Benchmark for Cs2TlBr5 (Pnma)

### Volume
| source | value | notes |
|---|---|---|
| r²SCAN+rVV10 | 37.37 Å³/atom | calculated |
| experiment | 37.94 Å³/atom | diffraction |